First-principles data

We ran DFT-r2SCAN on MnTl2S6 [R-3, #148] and found that its calculated band gap is 0.67 eV.
We ran DD-RSH-CAM with spin-orbit coupling on PbMg2P2 [P-3m1, #164] and found that its calculated band gap is 0.70 eV.
When half-Heusler RuZrTe is calculated with DFT-r2SCAN, the calculated band gap is 1.39 eV.
We ran DFT-HSE06 on Tl2GeTe5 [P4/mbm, #127] and found that its calculated band gap is 0.20 eV. In experiments on it, the band gap is 0.17 eV (Seebeck curve shape).
We ran DFT-HSE06 on ZrMgF6 [Fm-3m, #225] and found that its calculated band gap is 9.23 eV.
When SnP2S6 [R3, #146] is calculated with DD-r2SCANH with spin-orbit coupling, the calculated band gap is 2.51 eV. In experiments on it, the band gap is 2.3 eV (layered rhombohedral R3, single crystal, UV-Vis-NIR transmission).
We ran DFT-r2SCAN on GaCuS2 [Pna21, #33] and found that its calculated band gap is 1.38 eV. Experiment gives GaCuS2 (chalcopyrite, I-42d) a band gap of 2.43 eV (300 K).
We ran DFT-HSE06 on Zr2Na5F13 [C2/m, #12] and found that its calculated band gap is 8.59 eV.
When MgTe [P42/mnm] is calculated with DFT-PBE, the calculated band gap is 2.34 eV. In the lab, MgTe (F-43m) shows a band gap of 3.6 eV.
We ran DFT-r2SCAN on MoV2Mg [Fm-3m, #225] and found that its calculated band gap is 0.00 eV.
We ran r2SCAN+rVV10 on Cd2TeI2 [P3m1, #156] and found that its calculated band gap is 0.93 eV.
We ran HSEsol on Cs2Si2S5 [I-42m, #121] and found that its calculated band gap is 3.79 eV.
When alpha-AlNaO2 is calculated with evGW0, the calculated band gap is 8.85 eV.
When KN3 [P2/m, #10] is calculated with DFT-r2SCAN, the calculated band gap is 4.12 eV.
We ran GW (G0W0 from r2SCAN) on AgIrS2O8 [C2/m, #12] and found that its calculated band gap is 4.28 eV.
We ran DFT-HSE06 on marcasite-type OsP2 [Pnnm] and found that its calculated band gap is 1.41 eV. Experimentally, OsP2 (Pnnm) has an optical gap of 1.2 eV (ceramic, 298 K, approximate, sintered sample, diffuse reflectance).